Calculated properties

r2SCAN predicts that KB<sub>2</sub>NbO<sub>6</sub> (R-3) has a static dielectric constant of 12.
r2SCAN predicts that SrCaAuBi (F-43m) has a bulk modulus of 42 GPa.
r2SCAN gives pyrochlore Lu2V2O7 (Fd-3m) (-2.4% uniaxial strain along [110]) a lowest optical phonon at the zone centre (negative if imaginary) of -82.44 cm⁻¹.
PBEsol predicts that Ga<sub>4</sub>CaP<sub>4</sub>S (R3m) has a formation energy of -0.6 eV per atom.
PBEsol gives zincblende BP (under uniaxial strain of -1% in the [110] direction) a computed smallest direct gap of 3.213 eV. Measurements on BP (F-43m) find a smallest direct gap of 4.25 eV (film, photo- and electroreflectance).
PBEsol predicts that Ga<sub>3</sub>PdSr<sub>2</sub> (P-6m2) has a density of states within about 0.4 eV of the Fermi level of 0.594 states/eV per atom, a shear modulus (Hill average) of 25.04 GPa, a Young's modulus (Hill average) of 64.31 GPa, an elastic constant C11 of 108.5 GPa, an elastic constant C12 of 46.18 GPa and an elastic constant C13 of 34.24 GPa.
HSE06 predicts that BiNiLa (F-43m) has a computed band gap of 0.6 eV.
rVV10 gives Cu2SnCl6 (R-3) a formation energy of -0.9 eV per atom.
r2SCAN gives Al<sub>2</sub>MgO<sub>4</sub> (Cmcm) a volume of 9 Å³ per atom. Experiment gives Al2MgO4 (Fd-3m) a volume of 9.87 Å³/atom (diffraction).
r2SCAN predicts that C49-TiSi<sub>2</sub> has a volume of 14 Å³ per atom. Experimentally, TiSi2 (Fddd) has a volume of 14.14 Å³/atom (diffraction).
SevenNet-l3i5 (machine-learned potential) predicts that Zn<sub>2</sub>SnSiBiAs<sub>3</sub> (P1) has a lowest optical phonon at the zone centre (negative if imaginary) of 44.29 cm⁻¹.
r2SCAN predicts that KRbSe (F-43m) has a lowest optical phonon at the zone centre (negative if imaginary) of 96.36 cm⁻¹, a mean lattice thermal conductivity at 300 K of 1.573 W/(m K) and a mean lattice thermal conductivity at 300 K with a single isotope of each element of 1.580 W/(m K).
HSE06 predicts that IrPS (P213) (+2.4% uniaxial strain along [001]) has a computed band gap of 2.7 eV.
HSE06 predicts that SnMg<sub>4</sub>S<sub>5</sub> (Immm) has a formation energy of -1.3 eV per atom.
PBEsol gives PbCaSr<sub>2</sub>Te<sub>4</sub> (P2/m) (under uniaxial strain of +1.5% in the [001] direction) a static dielectric constant of 17.
HSE06 predicts that ZnCd<sub>2</sub>SeS<sub>2</sub> (Cmc2<sub>1</sub>) has a highest zone-centre vibration of the computed cell of 301.8 cm⁻¹.
HSE06 predicts that ScYO<sub>4</sub> (Cm) (at 9 GPa) has a lattice constant a of 6.593 Å, a lattice constant b of 3.487 Å, a lattice constant c of 5.836 Å, a density of 4.925 g/cm³, a mean distance to the nearest neighbour of 1.885 Å and a shortest distance from Y to its first shell of neighbours of 2.169 Å.
PBEsol gives CdZnCuMgSe<sub>4</sub> (I-4) (at 6 GPa) a lowest optical phonon at the zone centre (negative if imaginary) of 40.44 cm⁻¹.
PBEsol predicts that AgLi<sub>2</sub>SbS<sub>4</sub> (I-42m) (keeping the Li<sub>2</sub>AgAsS<sub>4</sub> lattice) has a computed smallest direct gap of 1.474 eV.
HSE06 predicts that Ag<sub>2</sub>InSb (R-3m) (remark: doubtful: it relaxed to a cell whose proportions differ from the given one's by over 8%) has a formation energy of 0.1 eV per atom.
r2SCAN+rVV10 predicts that NiCuO<sub>2</sub> (C2/m) (-1% equibiaxial strain in (001)) (remark: doubtful) has a volume of 9 Å³ per atom.
r2SCAN+SOC gives In<sub>2</sub>AgS<sub>3</sub>I (Cm) (remark: doubtful) a hole mass (harmonic mean over directions) of 1.319 m_e.
r2SCAN predicts that Ga<sub>5</sub>NPAs<sub>3</sub> (Cm) has a formation energy of -0.4 eV per atom.
SOGGA predicts that MgAg2SnS4 (P-42m) (remark: without LO-TO splitting) has a highest zone-center phonon of 342 cm⁻¹.
optB88-vdW gives B2 PdCu (Pm-3m) a volume of 14 Å³ per atom. Experimentally, it has a volume of 13.34 Å³/atom (diffraction).
r2SCAN gives ordered MgZn<sub>0.5</sub>Cd<sub>0.5</sub>PtO<sub>4</sub> (Imm2) (under uniaxial strain of +1% in the [010] direction) a computed smallest direct gap of 1.403 eV.
PBEsol gives Ga<sub>2</sub>Zn<sub>2</sub>AlBa (P-3m1) a Drude plasma energy (mean over directions) of 5.713 eV, a Drude plasma energy (in the basal plane) of 6.527 eV, a Drude plasma energy (along c) of 3.568 eV, a resistivity times mean free path, ρλ (mean over directions) of 13.09 10⁻¹⁶ Ω m², a resistivity times mean free path, ρλ (in the basal plane) of 10.51 10⁻¹⁶ Ω m² and a resistivity times mean free path, ρλ (along c) of 25.70 10⁻¹⁶ Ω m².
vdW-DF gives InGaAl2N4 (P-42m) (-1% biaxial strain in the (001) plane) a volume of 12 Å³ per atom.
WC predicts that D022 Al<sub>3</sub>Ti (I4/mmm) has a density of states within about 0.2 eV of the Fermi level of 0.438 states/eV per atom and a mean Fermi velocity of 4.610 10⁵ m/s.
PBEsol gives ZrAl<sub>3</sub> (P4/mmm) a lowest optical phonon at the zone centre (negative if imaginary) of 102.7 cm⁻¹.
MACE-MPA-0 (machine-learned potential) predicts that ordered TiMnAl<sub>0.5</sub>Ga<sub>1.5</sub> (I4mm) has a formation energy of -0.3 eV per atom.
r2SCAN+SOC gives Zr3NbCN3 (Amm2) a formation energy of -1.6 eV per atom.